When tetragonal BiOI (P4/nmm) is calculated with r2SCAN+rVV10, the mean atomic volume is 25 Å³/atom. When it is measured, the volume is 24.16 Å³/atom (diffraction). When AuCuAl4 (Cccm) (-2.4% uniaxial strain along [100]) is calculated with EAM (force field) (remark: doubtful: it relaxed to a cell whose proportions differ from the given one's by over 8%), the mean atomic volume is 17 Å³/atom. We ran PBEsol on a two-dimensional structure of NbWSe3S (+1.6% biaxial strain in its plane) and found that its ⟨d_NN⟩ is 2.489 Å, its thickness t measured between outermost atomic centres is 3.364 Å, its distance from sulfur to the closest atom in its first coordination shell is 2.413 Å and its maximum first-shell S–neighbour separation r_max is 2.462 Å. When PbZn2 (P6_3/mmc) is calculated with PBEsol, the mean atomic volume is 19 Å³/atom. We ran PBE0@PBE on chalcopyrite magnesium silicon nitride and found that its calculated band gap is 5.4 eV. In the lab, MgSiN2 (Pna21) shows a band gap of 5.6 eV (X-ray emission and absorption). We ran PBE on Sr2HfTiO6 (I4/m) (on the lattice of Sr2HfZrO6) and found that its ⟨d_NN⟩ is 2.181 Å and its mean bond length between the Ti site and its 6 nearest neighbours is 2.029 Å. When wurtzite SiGe (P63mc) (-0.75% uniaxial strain along [1-100]) is calculated with PET-MAD-S 1.6 (machine-learned potential), the energy relative to the unstrained structure is 0.531 meV per atom and the uniaxial stress σ (positive in tension) is -1.019 GPa. We ran PBEsol on CoAgCu2 (C2/m) (+2% biaxial strain in the (001) plane) and found that its net spin moment is 0.4 μB per atom. We ran HSE03 on rock-salt lead selenide (Fm-3m) and found that its calculated band gap is 0.5 eV. In the lab, PbSe (Fm-3m) shows a band gap of 0.27 eV (cubic, 300 K). We ran r2SCAN on Au4PbSnP4 (Amm2) (at 2 GPa) and found that its mean atomic volume is 20 Å³/atom. We ran PBEsol on Ge2Sb2SeTe4 (Cm) (-4.5% biaxial strain in the (010) plane, other dimensions held) and found that its calculated band gap is 0.0 eV. Measurements on Ge2Sb2SeTe4 (alloy, R-3m) find a band gap of 0.59 eV (film, FTIR reflectance and ellipsometry). We ran PW91 on ZrNbCN (P4mm) (+1.5% uniaxial strain along [001]) and found that its near-Fermi-level density of states (DOS, window half-width ≈ 0.4 eV) is 0.391 states/eV per atom.